First-principles data

* NaYBi6 (P4/mmm), -3% biaxial strain parallel to (001): GGA-PBEsol unit cell dimension a 4.681 Å, cell length c 10.38 Å, mass density 9.973 g/cm^3, mean NN distance 3.310 Å, minimum first-shell distance around Y 3.310 Å, distance from yttrium to the furthest atom in its first coordination sphere 3.485 Å
* aluminum niobate (Imm2), +2% biaxial strain parallel to (001): GGA-PBE distance from aluminum to the furthest atom in its first coordination sphere 1.985 Å, out-of-plane strain ε_⊥ for the (001) orientation -3.136 %
* AlB5P6 (Amm2): LDA (remark: doubtful: it includes the strain energy of another functional's geometry) E_f 0.16 eV atom⁻¹
* Li4NbCo3O8 (R-3m): GGA-PBEsol unit cell dimension a 5.806 Å, cell length c 14.67 Å, mass density 4.949 g/cm^3, mean NN distance 2.024 Å
* RuRhCo2 (P3m1), +1.5% biaxial strain parallel to (0001), zero out-of-plane strain: PET-OMat-S (machine-learned potential) E_strained − E_unstrained 8.958 meV/atom, mean biaxial stress (tension positive) 7.325 GPa
* B1 indium nitride: LDA cell volume per atom 12.4 Å³/atom; vs observed: InN (P63mc): volume = 15.39 Å³/atom (diffraction)
* CSnO4 (P21): r²SCAN computed band gap E_g 2.13 eV
* Cr3B4 (Immm), +4.5% biaxial strain parallel to (100): GGA-PBEsol distance from boron to the furthest atom in its first coordination sphere 1.812 Å, out-of-plane strain ε_⊥ for the (100) orientation -2.777 %
* rock-salt RbBr (Fm-3m): LAK cell volume per atom 40.7 Å³/atom; vs observed: volume = 40.65 Å³/atom (diffraction)
* Ga4As3P (Cm), -3% biaxial strain in the (001) plane: GFN1-xTB (tight binding) E_strained − E_unstrained 14.94 meV/atom, mean biaxial stress (tension positive) -3.561 GPa
* Bi8Se9 (R-3m): GFN1-xTB (tight binding) (remark: without LO-TO splitting) ω_max(Γ) 228 1/cm
* InB2N2Sb (P3m1), at 1.5 GPa: r2SCAN+D3(BJ) unit cell dimension a 2.780 Å, cell length c 10.64 Å, mass density 6.669 g/cm^3, mean NN distance 1.868 Å, minimum first-shell distance around N 1.610 Å, distance from nitrogen to the furthest atom in its first coordination sphere 1.665 Å
* HfSi4C5 (P3m1): GGA-PBEsol mass density 5.140 g/cm^3, mean NN distance 1.916 Å, unit cell dimension a 3.153 Å, cell length c 13.17 Å, average nearest-neighbor distance at the 4-coordinate Hf site 2.100 Å
* Gd2Ru3Fe3Si4 (P2/m): PET-OMat-S (machine-learned potential) isotropic shear modulus μ (Hill approximation) 78.66 GPa, VRH-averaged elastic modulus E 200.5 GPa
* ordered SnGe1.5Si0.5N4 (C2), +2.4% biaxial strain parallel to (001): PBE+D3 (remark: doubtful) harmonic mean of the directional hole effective masses 1.700 m₀
* Al2SeS, sheet: HSE06 ionization potential (IP) 6.60 eV
* AgNiPO4 (Pnma): PBE+U unit cell dimension a 8.997 Å, unit-cell edge length b 6.809 Å, cell length c 5.193 Å
* HgBiS2 (P3m1): PET-OMAD-S (machine-learned potential) lowest Γ-point phonon frequency excluding acoustic modes (imaginary reported as negative) 19.24 1/cm
* RbBiO3 (Pm-3m): GGA-PBEsol (remark: without LO-TO splitting) ω_max(Γ) 499 1/cm
* Ba3ZrTi2O9 (Pmm2), at 3 GPa: GGA-PBE average electron effective mass 0.69 m₀
* D022 Pd3In, I4/mmm (form 2) before relaxation: revPBE cell volume per atom 16.9 Å³/atom
* MgScS2I (I-4m2): r²SCAN computed band gap E_g 2.42 eV
* AlIn2Ga3N6 (Cm), under uniaxial strain of +1.5% in the [100] direction, other dimensions fixed: GGA-PBE computed lowest direct bandgap 0.905 eV
* w-BN (P63mc): HSE06 computed band gap E_g 6.54 eV; vs observed: BN (hexagonal, P63/mmc): band gap = 6.4 eV (approximate)
* LiCNi3 (Pm-3m): LDA E_f -0.10 eV atom⁻¹
* Nb5Al2C3 (R-3m): GGA-PBE cell volume per atom 14.1 Å³/atom
* Si5C3Ge2 (R3m), shear strain of +2.25% between the [0001] and [1-100] directions: PW91 DOS near E_F (about ±0.2 eV) 0.227 states/eV per atom
* iodine trifluoride (Cmc21), shear strain of +3% between the [001] and [010] directions: HSE06@PBE computed lowest direct bandgap 3.297 eV
* ordered ZnGeAs0.5P1.5 (C2), at 4.5 GPa: r²SCAN average electron effective mass 0.36 m₀
* Cs2PdF6 (Fm-3m), uniaxial [111] strain of +2%: GGA-PBEsol (remark: doubtful) harmonic mean of the directional hole effective masses 6.026 m₀
* ZrGeSi2O8 (Imm2): HSE06@PBE computed lowest direct bandgap 4.653 eV
* LaYAl2O6 (P4/mmm): r²SCAN E_f -3.63 eV atom⁻¹